Benchmark for coesite (SiO2) (C2/c)

Shear modulus. Calculations give 62 GPa with r2SCAN meta-GGA, 62 GPa with r2SCAN+rVV10 and 56 GPa with DFT (PBEsol). In the lab it is 61.6 GPa (coesite, single crystal, 298 K) and 60.2 GPa (polycrystal).

Formation energy. Calculations give -2.943 eV/atom with MACE-MPA-0 (machine-learned potential), -2.755 eV/atom with PBE+D3(BJ), -2.993 eV/atom with MACE-MPA-0+D3(BJ) (machine-learned potential), -2.813 eV/atom with SevenNet-l3i5+D3(BJ) (machine-learned potential), -2.857 eV/atom with DFT (PBEsol), -2.763 eV/atom with SevenNet-l3i5 (machine-learned potential), -2.809 eV/atom with SevenNet-0 (machine-learned potential), -3.007 eV/atom with r2SCAN meta-GGA, -3.05 eV/atom with r2SCAN+rVV10, -2.928 eV/atom with optPBE-vdW, -2.945 eV/atom with HSE06 hybrid DFT and -3.085 eV/atom with r2SCAN0. Measurements give -906.31 kJ/mol, or -3.1311 eV/atom (formation enthalpy, coesite, 298 K), -905.47 kJ/mol, or -3.1282 eV/atom (formation enthalpy, coesite, 298 K) and -216.4 kcal/mol, or -3.128 eV/atom (formation enthalpy, coesite).

Cohesive energy. Calculations give 6.55 eV/atom with r2SCAN+rVV10, 6.5 eV/atom with diffusion Monte Carlo on cohesion (with LDA's fixed nodes) and 6.46 eV/atom with r2SCAN meta-GGA. In the lab it is 6.3685 eV per atom (coesite, 0 K) and 1853.9 kJ/mol, or 6.4049 eV per atom (coesite, 298 K, enthalpy of atomisation from thermochemical data).